[GGA-PBEsol] Ga3PAsSb in Imm2: minimum optical phonon frequency ω_min at the Γ point (imaginary modes negative) = 56.37 1/cm
[PET-OMAD-S+D3(BJ) (machine-learned potential)] Se in P3_121: atomic volume = 22.4 Å3/atom; vs experimental value: volume 27.26 Å³/atom (diffraction)
[GGA-PBE] yttrium scandium aluminum nitride YSc2AlN4 in Cmme: E_form = -1.49 eV per atom
[GGA-PBEsol] rubidium oxide RbO in P-62m (remark: without LO-TO splitting): maximum zone-center phonon frequency (no LO-TO splitting) = 857 1/cm; vs experimental value: RbO (Immm): highest zone-centre phonon 782 cm⁻¹ (powder, Raman)
[PET-MAD-S 1.6 (machine-learned potential)] AuB3P3 in Pm: E_form = 0.12 eV per atom
[PET-OMat-S (machine-learned potential)] Ga5InP6 in P3m1: atomic volume = 21.8 Å3/atom
[MACE-MPA-0 (machine-learned potential)] AuAl in R-3m: E_form = -0.29 eV per atom; vs experimental value: AuAl (β): formation enthalpy -77.4 kJ/mol, or -0.401 eV/atom
[GGA-PBEsol] rock-salt NbC in Fm-3m: elastic constant C44 = 172.8 GPa, Voigt-Reuss-Hill Poisson ratio ν_VRH = 0.227, vL (polycrystal) = 8.765 km s⁻¹, aggregate shear-wave velocity VS = 5.210 km s⁻¹, Debye temperature from elastic wave velocities = 772.3 K; vs experimental value: C44 150 GPa (rock salt, single crystal), Poisson's ratio 0.21 (fcc), Debye temperature 761 K (calorimetric, per gram-atom of alloy, low-temperature heat capacity)
[rev-vdW-DF2] VSeTe in P-3m1: density of states at the Fermi energy = 0.211 states/eV per atom, DOS spin polarization near EF = -43.72 %, maximum spin magnetic moment on a single atom = 0.848 μB
[GGA-PBEsol] CdSnP2 in R3m: a = 4.167 Å, c-axis lattice parameter = 20.21 Å, density ρ = 4.805 g/cm³, avg. NN distance rNN = 2.500 Å, minimum first-shell distance around Cd = 2.485 Å, longest Cd bond length in the first coordination shell = 2.626 Å; vs experimental value: CdSnP2 (chalcopyrite, I-42d): density 4.85 g/cm³ (298 K, X-ray)
[HSE06@PBE] zirconium platinum sulfide ZrPtS4 in P2/m: theoretical band gap = 1.22 eV
[rev-vdW-DF2] zinc telluride ZnTe in P6_3mc, under uniaxial strain of +1% in the [0001] direction: theoretical band gap = 1.20 eV; vs experimental value: unstrained ZnTe (F-43m): band gap 2.26 eV (bulk)
[GGA-PBE] niobium manganese nickel arsenide NbMn4Ni4As4 in I4/m: a = 10.04 Å, c-axis lattice parameter = 3.557 Å
[GGA-PBE] niobium arsenide NbAs in I4_1md, under uniaxial strain of +1.5% in the [100] direction: minimum optical phonon frequency ω_min at the Γ point (imaginary modes negative) = 142.1 1/cm
[PBE+D4] Al2PAs in R3m: electron band mass = 0.33 m₀
[r2SCAN meta-GGA] B2 HfCo in Pm-3m: magnetization M = 0.49 Bohr magnetons per atom
[MACE-MPA-0 (machine-learned potential)] MnRh6Co in P-6m2 (remark: without LO-TO splitting): maximum zone-center phonon frequency (no LO-TO splitting) = 227 1/cm
[GGA-PBE] SnNi2P2 in Cmcm: atomic volume = 16.8 Å3/atom
[DFT-LDA] copper tin oxide CuSn5O6 in P4mm: N(E) within ~0.4 eV of EF = 0.150 states/eV per atom
[DFT-LDA] ReMoS2Te2 in P3m1, (0001) biaxial strain, ε = -0.8%: N(E) within ~0.2 eV of EF = 0.413 states/eV per atom
[GGA-PBEsol] scandium niobium oxide ScNbO4 in Cmmm: electron band mass = 0.82 m₀
[HSE06 hybrid DFT] indium gallium telluride In3GaTe4, atomically thin sheet, +3% in-plane biaxial strain: ionization potential (IP) = 5.71 eV
[DFT-LDA] In3Ga2AlAs6 in Cm: E_form = -0.27 eV per atom
[HSE06@PBE] SiC7 in P-43m: theoretical lowest direct bandgap = 3.995 eV